[r2SCAN+D3(BJ)] ordered Hf0.5Zr0.5I2Cl in C2, 1:1 superlattice: density = 4.963 g/cm^3, average nearest-neighbor distance = 2.705 angstrom, lattice parameter a = 7.284 angstrom, lattice constant b = 12.40 angstrom, lattice constant c = 6.285 angstrom, conventional-cell β = 90.27 °
[r²SCAN] zircon-type LuVO4 in I41/amd: density = 6.248 g/cm^3, average nearest-neighbor distance = 1.800 angstrom, lattice parameter a = 7.033 angstrom, lattice constant c = 6.230 angstrom, average nearest-neighbor distance around Lu (CN = 8) = 2.331 angstrom; vs measured: density 6.23 g/cm³ (zircon type), a = 7.023, c = 6.231 Å (powder XRD at ambient conditions)
[r²SCAN] ordered Ta0.5Nb0.5As2 in P2/m, 1:1 superlattice: density = 8.752 g/cm^3, average nearest-neighbor distance = 2.605 angstrom, lattice parameter a = 7.818 angstrom, lattice constant b = 3.419 angstrom, lattice constant c = 8.742 angstrom, conventional-cell β = 111.3 °
[GGA-PBEsol] PtCo3 in P4/mmm: density = 13.15 g/cm^3, average nearest-neighbor distance = 2.475 angstrom, lattice parameter a = 2.602 angstrom, lattice constant c = 6.935 angstrom, average nearest-neighbor distance around Pt (CN = 12) = 2.619 angstrom
[r²SCAN] Cu2RhCoTi2 in Amm2, 1:1 superlattice: density = 8.117 g/cm^3, average nearest-neighbor distance = 2.535 angstrom, lattice parameter a = 3.949 angstrom, lattice constant b = 3.163 angstrom, lattice constant c = 12.60 angstrom, average nearest-neighbor distance around Co (CN = 10) = 2.616 angstrom
[r²SCAN] IrCoTa in Pmmm, 1:1 superlattice: density = 17.08 g/cm^3, average nearest-neighbor distance = 2.640 angstrom, lattice parameter a = 3.774 angstrom, lattice constant b = 3.779 angstrom, lattice constant c = 11.78 angstrom, average nearest-neighbor distance around Ir (CN = 12) = 2.703 angstrom
[r²SCAN] WVLa2N4 in P4/mmm, 1:1 superlattice: density = 8.424 g/cm^3, average nearest-neighbor distance = 2.151 angstrom, lattice parameter a = 5.640 angstrom, lattice constant c = 3.523 angstrom, average nearest-neighbor distance around W (CN = 4) = 2.014 angstrom, average nearest-neighbor distance around V (CN = 4) = 1.975 angstrom
[HSE] AlCuBr4 in I-4: density = 3.547 g/cm^3, average nearest-neighbor distance = 2.345 angstrom, lattice parameter a = 6.039 angstrom, lattice constant c = 10.53 angstrom, average nearest-neighbor distance around Al (CN = 4) = 2.317 angstrom